Q: What does Tersoff (force field) give for wurtzite ZnO (P63mc) (+2% uniaxial strain along [1-100], other dimensions held) (remark: without LO-TO splitting)?
A: The top optical phonon is 669 cm-1.
When ZnO (P63mc) is measured, the highest zone-centre phonon is 552 cm⁻¹ (the silent B1 mode, at 10 K, by inelastic neutron scattering, on a single crystal).

Task: estimate the MACE-MPA-0 (machine-learned potential) result for V₈CN (P4/mmm, tetragonal).
Answer: volume 12.5 Å³/atom

Task: estimate the DFT (PBEsol) result for Ag3Cu5O4 (Cm) (+3% biaxial strain in the (001) plane).
Answer: theoretical smallest direct gap 0.241 eV

Q: What does PBEsol+D3 give for CdMg3O4 (P3m1) (+5.4% shear strain between [0001] and [11-20])?
A: The hole mass (harmonic mean over directions) is 1.114 m_e.